Simulation summary

| Formula | Space group | System | Theory | Remark | Result | observed |
|---|---|---|---|---|---|---|
| AuRhGeS4 | Imma | -2.25% biaxial strain in the (100) plane | hybrid DFT (HSE06) | - | computed direct band gap 1.479 eV; mean in-plane stress (negative in compression) -4.460 GPa | - |
| Ca2GeS4 | P21/m | -1.2% uniaxial strain along [001] | revPBE0 | - | computed direct band gap 4.164 eV | - |
| SnGeIn$_2$O$_5$ | P3m1 | - | rev-vdW-DF2 | - | computed direct band gap 0.402 eV | - |
| SnGe$_3$Te$_4$ | Pmmm | at 2 gigapascals | B3LYP | - | computed direct band gap 0.552 eV | - |
| InAl$_3$PSb$_3$ | R3m | lattice fixed to that of GaAl$_3$PSb$_3$ | v2-sregTM | - | computed direct band gap 0.705 eV | - |
| AgCd2GaSe4 | Cm | -1% biaxial strain in the (010) plane | r2SCAN+D3(BJ) | doubtful: the gap is so narrow that the bands may be crossed or inverted | computed direct band gap 0.131 eV | unstrained AgCd2GaSe4 (Pmn21): band gap 1.7 eV (293 K, optical absorption edge) |
| ZnGaF$_5$ | Immm | - | hybrid DFT (HSE06) | - | computed direct band gap 6.786 eV | - |
| CaBi$_2$HfO$_6$ | R3 | at 8 gigapascals | hybrid DFT (HSE06) | - | computed direct band gap 4.386 eV; median photon energy hν for optical transitions 8.184 eV | - |
| antiperovskite Sr$_3$GeO | Pnma | ε$_{biax}$ = +0.75% in the (001) plane | sX-LDA | - | computed direct band gap 0.452 eV | - |
| C$_8$H$_8$O$_2$Te$_2$ | P-1 | under biaxial strain of +1% in the (001) plane, other dimensions fixed | HSE06+D3 | - | computed direct band gap 1.334 eV | - |
| RbNCO | R3m | - | hybrid DFT (HSE06) | - | computed direct band gap 5.821 eV | - |
| Ge$_2$Sn$_3$ZnO$_6$ | P4mm | at 0.5 gigapascals | GW (G0W0 from r2SCAN) | - | computed direct band gap 1.804 eV | - |
| orthorhombic Ca$_2$Sn | - | - | DFT (r2SCAN) | - | computed direct band gap 0.314 eV | band gap 0.9 eV (PbCl2 type) |
| Al$_2$Se$_5$ | C2/m | at 1.5 gigapascals | r2SCAN+rVV10 | - | computed direct band gap 1.780 eV | - |
| LiNbO3-type ZnSnO3 | R3c | +3.6% uniaxial strain along [1-100], other dimensions held | DFT (r2SCAN) | - | computed direct band gap 1.671 eV | unstrained ZnSnO3 (R3c): band gap 3.4 eV |
| defect chalcopyrite CdAl$_2$Te$_4$ | - | - | HSE06@PBE | - | computed direct band gap 2.394 eV | - |